In2TeS4 (space group I4/m) by HSEsol → computed energy band gap 2.41 eV
Ca4OF6 (space group P42/nmc) by DD-RSH-CAM → computed energy band gap 9.23 eV
Ag2WS4 (silver tungsten sulfide) (space group I-42m) by DD-r2SCANH with spin-orbit coupling → computed energy band gap 2.27 eV
Ca3MgSe4 (calcium magnesium selenide) (space group Cmmm) by DFT-HSE06 → computed energy band gap 3.15 eV
Li2SnSiS4 (space group Cm) by r2SCANh → computed energy band gap 2.96 eV
mullite-type YMn2O5 by DFT-HSE06 → computed energy band gap 3.03 eV [experiment: optical gap = 1.21 eV]
BaZrN2 (barium zirconium nitride) (space group P4/nmm) by G0W0 with spin-orbit coupling → computed energy band gap 2.16 eV [experiment: band gap = 1.97 eV (polycrystal, optical absorption edge)]
NiRhB (nickel rhodium boride) (space group C2/m) by DFT-r2SCAN → computed energy band gap 0.00 eV
Nb4Fe2N (space group Fd-3m) by DFT-r2SCAN → computed energy band gap 0.00 eV
CuBe2GaSe4 (copper beryllium gallium selenide) (space group I-42m) by DFT-HSE06 → computed energy band gap 2.76 eV
LuZnAsO (space group P4/nmm) by DFT-HSE06 → computed energy band gap 1.69 eV
double perovskite Sr2AlNbO6 by r2SCAN0 → computed energy band gap 5.73 eV